DFT-r2SCAN run on Al3Co2Ru (P4/mmm), (110)-oriented surface, 4.1 Å film (remark: doubtful: the cells may be in different spin or electronic states, so their differences needn't come from the stated change) finished: DOS near E_F (about ±0.2 eV) = 0.574 states/eV per atom
DFT-PBEsol run on Co2PtCu5 (Cmmm), Ru substituting for Co (next to 2 Co and 10 Cu), 1 in 8 (remark: doubtful) finished: net μ_spin per cell = 13.31 Bohr magnetons
DFT-r2SCAN run on BLaNNi (P4/nmm), (100)-oriented surface, 5.6 Å film (remark: doubtful) finished: work function Φ = 2.7 eV
DFT-PBEsol run on AlBGaP3 (P3m1), substitutional germanium on the boron site (site 1 of 2), 1 in 6 finished: calculated largest eigenvalue gap in the neighborhood of the Fermi level = 0.231 eV, calculated energy gap between occupied and unoccupied states = 0.000 eV
DFT-r2SCAN run on CaO4W (I4_1/a), substitutional rhodium on the tungsten site, 12.5% Rh finished: lattice constant a = 5.233 Å, unit cell dimension c = 11.38 Å, mean distance between the dopant and its 4 nearest neighbours = 1.794 Å, change in cell volume per atom = -0.061 %
WC run on MgYCuP2 (P3m1), (11-20) surface, 16.0 Å film finished: E_vac − E_CBM = 3.2 eV
DFT-PBEsol run on Si2Ti3 (P4/mbm), neutral nitrogen at an interstitial site, 30-atom cell finished: DOS near E_F (about ±0.4 eV) = 0.627 states/eV per atom
B3LYP run on AlSb (F-43m), Br substituting for Sb, 1 in 16 finished: calculated largest eigenvalue gap in the neighborhood of the Fermi level = 1.206 eV, calculated energy gap between occupied and unoccupied states = 0.795 eV, net μ_spin per cell = 0.000 Bohr magnetons, highest spin moment of any atom = 0.000 Bohr magnetons; vs expt.: undoped AlSb (zincblende, F-43m): band gap 1.58 eV (300 K)
DFT (LDA) run on Fe2Pt3 (Fdd2), (100)-oriented surface, 4.6 Å film finished: DOS near E_F (about ±0.2 eV) = 1.003 states/eV per atom, spin polarisation of the electronic states near the Fermi level = -56.99 %, highest spin moment of any atom = 3.123 Bohr magnetons
SCAN+rVV10 run on AlBaFSi (P4/nmm), (100)-oriented surface, 12.6 Å film finished: VBM depth below vacuum = 3.3 eV
DFT-PBEsol run on Al3Ca2Rh (P6_3/mmc) (remark: without LO-TO splitting) finished: highest-frequency Γ mode without LO–TO splitting = 381 cm^-1
DFT-HSE06 run on Mg5P4Sr (P-3m1), (11-20)-oriented surface, 8.4 Å film finished: E_vac − E_CBM = 2.7 eV
vdW-DF3-opt1 run on Al6As5Sb (Pmm2), Zn substituting for Al (site 1 of 4), 1 in 12 (remark: doubtful: it includes the strain energy of another functional's geometry) finished: ΔE_sub = 1.0 eV
DFT-r2SCAN run on MgZnTe2 (Pmn21) finished: Voigt–Reuss–Hill shear modulus = 18.32 GPa, Hill Young's modulus E_H = 48.12 GPa, Voigt-Reuss-Hill Poisson ratio ν_VRH = 0.314, polycrystalline longitudinal elastic wave velocity v_l = 3.819 km s⁻¹, shear sound speed (polycrystalline) = 1.990 km s⁻¹, Debye temperature derived from elastic moduli = 211.1 K
DFT-HSE06 run on UCu2Ge2 (I4/mmm) finished: magnetization M = 0.6 Bohr magnetons per atom; vs expt.: saturation moment per atom 0.348 μB (single crystal, 2 K, SQUID magnetometry)
AM05 run on In2IrZn (P6_3/mmc) finished: DOS near E_F (about ±0.4 eV) = 0.239 states/eV per atom
DFT-HSE06 run on Al4Ir2Mn (R-3m) finished: calculated VBM–CBM gap = 0.0 eV
r2SCAN+D3(BJ)-ATM run on GaS (R-3m), Te substituting for S, 1 in 26 finished: calculated largest eigenvalue gap in the neighborhood of the Fermi level = 2.031 eV, calculated energy gap between occupied and unoccupied states = 2.031 eV; vs expt.: GaS (3-layer polytype, R-3m): band gap 2.55 eV (film, room-temperature photoluminescence)
DFT-HSE06 run on Ga9Mg2Zn (P4/mmm), neutral hydrogen at an interstitial site, 24-atom cell, from the pure elements (remark: doubtful: it includes the strain energy of another functional's geometry) finished: energy of formation = 0.8 eV
DFT-PBEsol run on ordered Mg0.4Cd0.2Zn0.4Te (I-4m2), substitutional silver on the magnesium site, 1 in 10 finished: ΔE_sub = 2.3 eV
DFT (LDA) run on Al2Se3 (Cmc2_1) finished: E_f = -0.9 eV atom⁻¹; vs expt.: Al2Se3 (phase not stated): formation enthalpy -129 kcal/mol (298 K)
mTASK run on ordered MoS0.5Te1.5 (Pmn2_1), free-standing 2D crystal, 2 layers (remark: doubtful) finished: VBM depth below vacuum = 4.0 eV
DFT-PBEsol run on CoPtNi3Al3 (P4mm), (110) surface, 10.0 Å film finished: DOS near E_F (about ±0.2 eV) = 0.683 states/eV per atom
MS-PBEl run on Al2GeTe (I-42d), (110)-oriented surface, 14.8 Å film finished: calculated min. direct gap = 0.923 eV
TASK run on BrO2SrTl (P2_1/m) finished: calculated min. direct gap = 3.483 eV
PBEsol+DMFT run on CrO4Sc (I4_1/amd), (110)-oriented surface, 4.8 Å film finished: max. long-lived d moment (PM state) = 0.944 Bohr magnetons, largest instantaneous d-shell moment m_inst = 1.772 Bohr magnetons, quasiparticle mass enhancement 1/Z = 3.240
SOGGA run on CaPb2Te3 (P-3m1), (10-10) surface, 11.8 Å film finished: E_vac − E_CBM = 4.0 eV
PBEsol+D3(BJ) run on ordered Mg0.5Zn0.5S0.625Se0.375 (P3m1), substitutional indium on the zinc site (site 4 of 4), 1 in 12 (remark: doubtful) finished: net μ_spin per cell = 0.038 Bohr magnetons, highest spin moment of any atom = 0.006 Bohr magnetons
DFT-HSE06 run on Cd2MgS4Se2Zn3 (P1) finished: E_f = -1.0 eV atom⁻¹
rVV10 run on Pt3Se8Ta (P-3m1), substitutional chlorine on the selenium site (site 2 of 4), 1 in 24 finished: ΔE_sub = 0.0 eV
optB88-vdW run on Ca4O6Ru (R-3c) (remark: doubtful) finished: DOS near E_F (about ±0.4 eV) = 0.291 states/eV per atom
DFT-r2SCAN run on AgAuIn4 (P4/mmm), (101)-oriented surface, 7.6 Å film finished: work function Φ = 4.0 eV